Simulation summary

formula & space group & system & theory & volume [Å³ per atom] & observed \\
\hline
LaMg$_{2}$ScO$_{5}$ (lanthanum magnesium scandium oxide) & Cmcm & - & r²SCAN & 11.7 & - \\
Nb$_{12}$CrGa$_{5}$C$_{6}$ (niobium chromium gallium carbide) & Amm2 & - & r²SCAN & 14.5 & - \\
CuB₂O₄ & P4₂/mcm & - & r2SCAN+U & 8.1 & CuB2O4 (I-42d): volume = 8.82 Å³/atom (diffraction) \\
Ca$_{3}$Hf$_{2}$Ge (calcium hafnium germanide) & Pc & - & r²SCAN & 30.9 & - \\
Zn3O & P3m1 & - & r²SCAN & 13.5 & - \\
SrGaO & R-3m & - & r²SCAN & 19.2 & - \\
SrAu$_{5}$Al$_{2}$As (strontium gold aluminum arsenide) & Pmma & - & r²SCAN & 19.8 & - \\
Ga5AlAs6 & P63cm & - & r²SCAN & 22.8 & - \\
Mn2SnSiO6 & I-42d & - & r2SCAN+U+rVV10 & 11.3 & - \\
CuCoIn$_{2}$Se$_{5}$ (copper cobalt indium selenide) & P1 & - & r2SCAN+rVV10 & 23.2 & - \\
PtRh2Se5 & C2/m & - & r2SCAN+rVV10 & 19.2 & - \\
Ga(HF$_{2}$)F$_{2}$ & Cc & - & r2SCAN+rVV10 & 9.9 & - \\
BiCuInSe$_{4}$ (bismuth copper indium selenide) & I$\bar{4}$m2 & - & r2SCAN+rVV10 & 24.3 & - \\
ScRuSn$_{2}$ intermetallic & Pnnm & - & r²SCAN & 20.0 & - \\
CuMgAuO$_{2}$ (copper magnesium gold oxide) & Amm2 & - & r²SCAN & 11.6 & - \\
Y$_{2}$SbTe$_{2}$ & Ibam & - & r²SCAN & 31.4 & - \\
iron oxyhydroxide (FeO(OH)) & R3m & - & r2SCAN+U+rVV10 & 9.3 & FeO(OH) (Cmc21): volume = 9.31 Å³/atom (diffraction) \\
nickel chromate (NiCrO$_{4}$) & Cmcm & - & r²SCAN & 11.3 & volume = 11.51 Å³/atom (diffraction) \\
MoP$_{2}$S$_{2}$ & P3m1 & - & r2SCAN+rVV10 & 19.4 & - \\
Na$_{2}$MgS$_{2}$ (sodium magnesium sulfide) & Ibam & - & HSE06 & 22.6 & - \\
La$_{3}$Ag$_{3}$Al$_{2}$ intermetallic & P2$_{1}$/m & - & r²SCAN & 25.2 & - \\
ScNbOSe$_{3}$ & Pnma & - & r2SCAN+rVV10 & 22.5 & - \\
Hf$_{4}$S$_{5}$ (hafnium sulfide) & P6$_{3}$/mmc & - & r2SCAN+rVV10 & 18.4 & - \\
Ge$_{2}$SiO$_{6}$ & C2 & - & HSE06 & 13.7 & - \\
Fe3Si & Pm-3n & - & r²SCAN & 11.6 & Fe3Si (Fm-3m): volume = 11.24 Å³/atom (diffraction) \\
antimony trioxide (Sb$_{2}$O$_{3}$) & C2/m & no spin & r2SCAN+rVV10 & 20.0 & Sb2O3 (Fd-3m): volume = 17.34 Å³/atom (diffraction) \\
In$_{2}$MoO$_{6}$ (indium molybdenum oxide) & C2/c & - & r²SCAN & 12.1 & - \\
LuVBi2 & Cmcm & - & r2SCAN+rVV10 & 26.4 & - \\
Co$_{3}$Ni$_{4}$Pt intermetallic & P4/mmm & - & r²SCAN & 11.3 & - \\
YVNi & P4/nmm & - & r²SCAN & 18.5 & - \\
Ga$_{2}$MoSe$_{6}$ (gallium molybdenum selenide) & P6$_{3}$/mmc & - & r2SCAN+rVV10 & 23.3 & - \\
SrIr$_{5}$Ge$_{3}$ (strontium iridium germanide) & Pnma & - & r²SCAN & 16.5 & - \\